Q: What does DFT-PBE give for the (100) facet of Ti₃Pt₂NiGe₃ (titanium platinum nickel germanide) in I4̄m2 (d_slab = 6.2 Å)?
A: The calculated band-gap energy is 0.00 eV.

Task: estimate the DFT-PBE result for the (110) facet of Ge-I (d_slab = 10.2 Å, hydrogen termination).
Answer: calculated band-gap energy 0.60 eV

Q: What does DFT-PBE give for a (010) surface slab of AlBN₂ (~10 Å thick, indexed on the ordered crystal's axes, outermost Al replaced by Ga)?
A: The calculated band-gap energy is 1.56 eV.

Q: What does DFT-PBEsol give for the (010) facet of AlGa₅P₆ (aluminum gallium phosphide) in Cm (d_slab = 5.8 Å)?
A: The calculated band-gap energy is 0.44 eV.

In experiments on bulk LiInTe2 (chalcopyrite, I-42d), the band gap is 1.46 eV.
Q: What does HSE06@PBE give for the (110) surface of chalcopyrite LiInTe2 in I-42d (6.9 Å film)?
A: The calculated band-gap energy is 2.38 eV.

Task: estimate the DFT-HSE06 result for Li2ClBr in P3m1.
Answer: calculated band-gap energy 6.43 eV

Q: What does DFT (LDA) give for the (001) surface of TiCu2 in Cmcm (4.4 Å film)?
A: The calculated band-gap energy is 0.00 eV.

Q: What does DFT-PBEsol give for a (0001) surface slab of Ti (ca. 14 Å thick)?
A: The calculated band-gap energy is 0.00 eV.

Q: What does DFT-PBE give for ordered W₀.₇₅Mo₀.₂₅ in Cmmm?
A: The calculated band-gap energy is 0.00 eV.

Task: estimate the DFT (LDA) result for ordered Sn₀.₅Ge₀.₅O₂ in P2₁/m.
Answer: calculated band-gap energy 1.52 eV

Experimentally, bulk Mo (Im-3m) has a band gap of 0 eV (a metal, no gap).
Task: estimate the DFT-PBEsol result for the (001) facet of Mo in Im3̄m (d_slab = 9.4 Å).
Answer: calculated band-gap energy 0.00 eV

Task: estimate the DFT-PBEsol result for the (010) facet of ordered Sn₀.₂₅Ge₀.₇₅Te in Cm (d_slab = 8.4 Å).
Answer: calculated band-gap energy 0.44 eV